{"compound": "orthorhombic Ge1 Si1 Sn2", "space_group": "Pmm2", "system": "+1% axial strain in the [001] direction", "method": "MACE-MPA-0 (machine-learned potential)", "volume [Å³ per atom]": 28.1}
{"compound": "TaP", "space_group": "P-6m2", "method": "PBE", "volume [Å³ per atom]": 15.9}
{"compound": "orthorhombic Ga1 In3", "space_group": "Cmmm", "system": "at 1 GPa", "method": "PBEsol", "volume [Å³ per atom]": 23.2}
{"compound": "trigonal Al1 B5 N4 P2", "space_group": "P3m1", "system": "at 0.5 GPa", "method": "rev-vdW-DF2", "remark": "doubtful: the cell's symmetry or starting geometry may have kept it from a lower structure", "volume [Å³ per atom]": 10.9}
{"compound": "trigonal Ga2 In1 N3", "space_group": "P3m1", "method": "PET-OMat-S (machine-learned potential)", "volume [Å³ per atom]": 13.2}
{"compound": "rhombohedral Se1 Sn2 Te1", "space_group": "R-3m", "system": "+1.5% axial strain in the [1-100] direction", "method": "PET-OMat-S (machine-learned potential)", "volume [Å³ per atom]": 30.3}
{"compound": "orthorhombic Mo1 W1 Zr1", "space_group": "Imma", "system": "(001) biaxial strain, ε = -0.5%", "method": "EAM (force field)", "volume [Å³ per atom]": 18.3}
{"compound": "cubic Bi1 Na3", "space_group": "Fm-3m", "system": "at 2 GPa", "method": "PET-OMat-S (machine-learned potential)", "volume [Å³ per atom]": 26.2}
{"compound": "monoclinic Al3 O8 Sc1 Zn2", "space_group": "Cm", "method": "MACE-MPA-0 (machine-learned potential)", "volume [Å³ per atom]": 10.8}
{"compound": "monoclinic Ge4 Se5 Sn1", "space_group": "Cm", "system": "(001) biaxial strain, ε = -3%", "method": "MACE-MPA-0 (machine-learned potential)", "volume [Å³ per atom]": 24.5}
{"compound": "monoclinic Ga1 In2 P3", "space_group": "Cm", "method": "PBE+D3", "volume [Å³ per atom]": 24.4}
{"compound": "Na3SbS4", "space_group": "I-43m", "system": "at 0.5 GPa", "method": "r²SCAN", "volume [Å³ per atom]": 22.5, "experiment": "Na3SbS4 (P-421c) at ambient pressure: volume 23.39 Å³/atom (diffraction)"}
{"compound": "MoO3-II", "space_group": "P21/m", "method": "rev-vdW-DF2", "volume [Å³ per atom]": 12.8, "experiment": "MoO3 (Pnma): volume 12.69 Å³/atom (diffraction)"}
{"compound": "HfTi2Nb2N5", "space_group": "R3m", "method": "MACE-MPA-0 (machine-learned potential)", "volume [Å³ per atom]": 10.5}
{"compound": "B2 NiGa", "space_group": "Pm-3m", "method": "PBE", "volume [Å³ per atom]": 12.4, "experiment": "volume 12.02 Å³/atom (diffraction)"}
{"compound": "monoclinic Nb1 Se2 Te2 Zr1", "space_group": "P2/m", "method": "SevenNet-l3i5 (machine-learned potential)", "volume [Å³ per atom]": 28.3}
{"compound": "pyrochlore Y2Mn2O7", "system": "(110) biaxial strain, ε = +2%", "method": "SevenNet-0 (machine-learned potential)", "volume [Å³ per atom]": 11.8, "experiment": "unstrained Y2Mn2O7 (Fd-3m): volume 11.03 Å³/atom (diffraction)"}
{"compound": "monoclinic As1 In4 P1 Sb2", "space_group": "Pm", "method": "PBE", "volume [Å³ per atom]": 32.0}
{"compound": "trigonal As3 In4 Sb1", "space_group": "P3m1", "method": "LDA", "volume [Å³ per atom]": 29.1}
{"compound": "tetragonal As1 F5", "space_group": "I4/m", "method": "rev-vdW-DF2", "remark": "doubtful", "volume [Å³ per atom]": 13.4, "experiment": "As1 F5 (P63/mmc): volume 15.42 Å³/atom (diffraction)"}
{"compound": "trigonal Te", "space_group": "P3121", "system": "(0001) biaxial strain, ε = +2%", "method": "r²SCAN", "volume [Å³ per atom]": 37.1, "experiment": "unstrained Te (P3121): volume 34.00 Å³/atom (diffraction)"}
{"compound": "cubic In1 Nb6 Tl1", "space_group": "Pm-3", "method": "PBEsol", "volume [Å³ per atom]": 18.2}
{"compound": "B33 HfPt", "space_group": "Cmcm", "method": "PBE", "volume [Å³ per atom]": 19.0, "experiment": "HfPt (Pm-3m): volume 16.85 Å³/atom (diffraction)"}
{"compound": "CdZnSSe", "space_group": "P3m1", "method": "PBEsol+D3(BJ)+U", "volume [Å³ per atom]": 22.2}